Tm2Ni2Cd3 [Cmmm] | the Hubbard-I limit (on PBEsol, with multiplets scaled to measurement) | Hubbard-I f-ion valence 3 | valence-band-to-f charge-transfer energy in the Hubbard-I approximation 2.0 eV